First-principles data

We ran PW91 on PbGe$_3$Si$_2$N$_8$ (space group Pm, No. 6) (under uniaxial strain of -1.2% in the [010] direction) (remark: doubtful) and found that its hole effective mass (harmonic mean over directions) is 7.569 m₀.
We ran PET-MAD-S 1.6 (machine-learned potential) on Na$_2$SiO$_3$ (space group Cmc2$_1$, No. 36) ((010)-plane biaxial strain: -2.4%) and found that its atomic volume is 12.4 Å^3/atom. Experiment gives unstrained Na2SiO3 (Cmc21) a volume of 12.58 Å³/atom (diffraction).
When FePS$_3$ (space group C2/m, No. 12) ((001)-plane biaxial strain: +1.2%) is calculated with rev-vdW-DF2 (remark: not the ground state), the magnetic moment per atom is 0.00 μB per atom.
We ran DFT (PBEsol) on PdCu$_2$AuSn$_2$ (space group I4mm, No. 107) and found that its atomic volume is 17.0 Å^3/atom.
We ran TPSS on Bi (space group Pmma, No. 51) (remark: doubtful: it relaxed to a cell whose proportions differ from the given one's by over 8%) and found that its DOS within ~0.4 eV of E$_F$ is 0.554 states/eV per atom.
We ran vdW-DF-cx on HfTiC$_2$ (space group R$\bar{3}$m, No. 166) and found that its DOS within ~0.2 eV of E$_F$ is 0.148 states/eV per atom.
When Si4Ge3C (space group P-43m) (+3% biaxial strain in the (111) plane) is calculated with LDA+SOC, the DOS within ~0.2 eV of E$_F$ is 0.080 states/eV per atom.
We ran DFT (PBEsol) on Sr$_2$HfTiO$_6$ (space group P4/mmm, No. 123) ((001)-plane biaxial strain: +3%) and found that its lattice parameter a is 5.813 Å, its cell parameter along the c axis is 3.970 Å, its ρ is 6.160 g/cc, its average distance from each atom to its closest neighbor is 2.166 Å, its d$_{min}$(Sr–first shell) is 2.858 Å and its distance from Sr to its farthest first-shell neighbor is 2.906 Å.
We ran optB88-vdW on 3R graphite (C) (initial space group R$\bar{3}$m, form 1) and found that its compression modulus is 168 GPa. Measurements on C (diamond) find a bulk modulus of 443 GPa (isothermal).
When WSiC2 (space group P63mc) (-1.5% uniaxial strain along [11-20]) is calculated with DFT (PBE), the lattice parameter a is 3.109 Å, the cell parameter along the c axis is 11.29 Å, the ρ is 8.375 g/cc, the average distance from each atom to its closest neighbor is 1.934 Å, the d$_{min}$(W–first shell) is 2.029 Å and the distance from W to its farthest first-shell neighbor is 2.140 Å.
We ran PET-OMat-S (machine-learned potential) on TiNbGeSi$_3$ (space group C222, No. 21) and found that its min. optical phonon freq. at Γ (imag. as negative) is 116.5 1/cm.
When FeSi-type RuSi ((001)-plane biaxial strain: +1.2%) is calculated with DFT (PBEsol), the E(ε) − E(0) is 3.483 meV per atom and the mean in-plane stress σ$_∥$ (positive = tensile) is 3.527 GPa.
When Ir2CoAl3 (space group C2/m) is calculated with SevenNet-0 (machine-learned potential), the Hill-averaged shear modulus G$_H$ is 30.03 GPa, the Hill-averaged Young's modulus is 85.77 GPa, the polycrystalline Poisson's ratio ν (Hill average) is 0.428, the speed of sound (longitudinal, polycrystalline) is 4.646 km s⁻¹, the speed of sound (shear waves, polycrystal) is 1.649 km s⁻¹ and the elastic Debye temperature θ$_D$ is 236.4 K.
When cubic Laves phase SrAl$_2$ is calculated with PW91+SOC, the computed VBM–CBM gap is 0.00 eV.
We ran DFT (PBE) on CaF2-type PtAl$_2$ and found that its atomic volume is 17.5 Å^3/atom. In experiments on it, the volume is 17.20 Å³/atom (diffraction).
We ran PET-OMat-S (machine-learned potential) on InGaNAs (space group Pmm2) and found that its elastic Debye temperature θ$_D$ is 270.9 K.
We ran PET-OMat-S (machine-learned potential) on YMn3Hf3Ge6 (space group P6mm) and found that its atomic volume is 17.8 Å^3/atom.
We ran PBE+D3(BJ) on MoReSe$_4$ (space group P$\bar{6}$m2, No. 187) and found that its DOS within ~0.2 eV of E$_F$ is 0.545 states/eV per atom.
When Li$_2$VNbS$_6$ (space group R3, No. 146) is calculated with SevenNet-l3i5 (machine-learned potential), the stiffness matrix element C11 is 67.88 GPa, the stiffness matrix element C12 is 35.24 GPa, the stiffness matrix element C13 is 30.98 GPa, the stiffness matrix element C33 is 68.59 GPa and the stiffness matrix element C44 is -6.90 GPa.
When Mg$_2$TiSn$_3$O$_{10}$ (space group Cm, No. 8) ((001)-plane biaxial strain: +0.75%) is calculated with DFT-LDA, the CBM effective mass is 0.46 m₀.
We ran PET-OMat-S (machine-learned potential) on Mg2Bi (space group P6/mmm) and found that its stiffness matrix element C11 is 67.16 GPa, its stiffness matrix element C12 is 53.00 GPa, its stiffness matrix element C13 is -2.34 GPa, its stiffness matrix element C33 is 130.3 GPa and its stiffness matrix element C44 is -7.96 GPa.
When hexagonal WN (space group P$\bar{6}$m2, No. 187) (under uniaxial strain of +2.4% in the [1$\bar{1}$00] direction) is calculated with DFT-LDA, the min. optical phonon freq. at Γ (imag. as negative) is 463.9 1/cm.
When Zn$_3$InScO$_6$ (space group R3m, No. 160) is calculated with DFT (PBE), the ρ is 5.280 g/cc, the average distance from each atom to its closest neighbor is 2.019 Å, the lattice parameter a is 3.397 Å, the cell parameter along the c axis is 42.67 Å and the average distance from the Sc site to its 5 nearest neighbors is 2.036 Å.
When SiO$_2$ (space group C2, No. 5) ((001)-plane biaxial strain: +2%) is calculated with DFT (PBE), the lattice parameter a is 7.817 Å, the unit-cell edge length b is 12.31 Å, the cell parameter along the c axis is 4.923 Å, the ρ is 1.855 g/cc, the average distance from each atom to its closest neighbor is 1.633 Å and the d$_{min}$(O–first shell) is 1.623 Å. Experimentally, unstrained SiO2 (phase not stated) has a density of 2.65 g/cm³ (crystalline).
When ZrCrNbN$_3$ (space group Imm2, No. 44) is calculated with MACE-MPA-0 (machine-learned potential), the E$_{form}$ is -1.01 eV per atom.
When PdCo (space group R$\bar{3}$m, No. 166) is calculated with DFT (PBEsol), the magnetic moment per atom is 1.08 μB per atom. When PdCo (alloy, Fm-3m) is measured, the saturation moment per atom is 1.165 μB (magnetic induction).
We ran rev-vdW-DF2 on Si$_4$Sb$_3$Br$_3$ (space group P2$_1$/m, No. 11) and found that its E$_{form}$ is -0.03 eV per atom.
We ran GLLB-SC on zinc-blende GaP (space group F-43m) (-1.2% biaxial strain in the (001) plane) and found that its computed minimum direct band gap is 2.766 eV. In experiments on unstrained GaP (F-43m), the smallest direct gap is 2.78 eV (E0 end point of the alloy series).
We ran DFT (PBE) on LuGaAl$_2$O$_6$ (space group R3, No. 146) ((10$\bar{1}$0)-plane biaxial strain: -1.2%) and found that its E(ε) − E(0) is 3.152 meV per atom and its mean in-plane stress σ$_∥$ (positive = tensile) is -3.900 GPa.
We ran r²SCAN+rVV10 on ZnCNi3 (space group Pm-3m) (remark: doubtful: it includes the strain energy of another functional's geometry) and found that its E$_{form}$ is -0.06 eV per atom.
We ran optB88-vdW on Al$_2$PSb (space group P4/mmm, No. 123) (pressure: 1.5 GPa) and found that its computed VBM–CBM gap is 0.00 eV.
When NiAs-type IrSn (space group P63/mmc) is calculated with DFT (PBEsol), the DOS within ~0.2 eV of E$_F$ is 0.400 states/eV per atom, the mean magnitude of the group velocity on the Fermi surface is 7.431 10⁵ m/s, the directionally averaged bare plasma frequency is 6.286 eV, the ab-plane unscreened plasma frequency is 6.804 eV, the ω$_p$ ∥ c is 5.096 eV and the direction-averaged resistivity scaling figure of merit (ρ$_{0λ}$) is 11.11 10⁻¹⁶ Ω m².